Simulation summary

- ordered CsMgP₀.₅As₀.₅ in P4mm, No. 99: PET-OMAD-S (machine-learned potential) mean atomic volume 29 Å3/atom
- InGaB2As4 in Amm2: GGA-PBEsol mean atomic volume 19 Å3/atom
- bismuth sulphide (Bi₂S₃) in C2/m, No. 12: optB86b-vdW mean atomic volume 26 Å3/atom [measured: Bi2S3 (Pnma): volume 25.11 Å³/atom (diffraction)]
- LaLu₄AgS₈ (lanthanum lutetium silver sulfide) in R3m, No. 160: r²SCAN mean atomic volume 25 Å3/atom
- SrRhZnAl2 in I4mm: r2SCAN-L mean atomic volume 20 Å3/atom
- SrCaPCl in P3m1, No. 156: DFT-LDA mean atomic volume 29 Å3/atom
- intermetallic TiNbNi₂Zn₂ in P-3m1, No. 164, -2% uniaxial deformation along [1-100]: HSE mean atomic volume 13 Å3/atom
- Sc₃Te₂S₂ in C2/m, No. 12: PET-OMat-S (machine-learned potential) mean atomic volume 24 Å3/atom